Computed values

Mg-doped rock-salt CaO (2 Mg replacing Ca in 16 formula units), one quasi-random cell, stress-free, space group Fmmm, pseudocubic axes a ≤ b ≤ c / LDA (remark: not checked against measurements) / unit-cell dimension a 4.649 Å / b 4.650 Å / c-axis lattice constant 4.650 Å / V/f.u. 25.13 Å3 / maximum deviation of the cell angles from 90° 0.1 °
Cu6Sn5 (space group C2/c), η′-phase structure, axes b < c < a, β = 98° / PBEsol / unit cell dimension a 10.933 Å / b 7.248 Å / c-axis lattice parameter 9.746 Å / β 98.52 °; vs measured: a = 11.022, b = 7.282, c = 9.827 Å (on the paper's own axes)
Sc-doped rutile TiO2 with 2 Sc replacing Ti and 1 O vacancy per 8 formula units, lowest arrangement found, (101) film clamped to the lattice of SnO2, space group P1, the ideal rutile cell's axes / LDA (remark: not checked against measurements; the film keeps a shear from its dopants' order) / unit-cell dimension a 4.700 Å / b 4.727 Å / c-axis lattice constant 3.001 Å
layered hexagonal (held flat) GaN with Mg on 16.7% of the cation sites and Sn on 16.7% of the cation sites, stress-free, one quasi-random Ga32Mg8Sn8N48 cell / r²SCAN (remark: not checked against measurements) / a-axis length 3.412 Å / c-axis lattice parameter 4.683 Å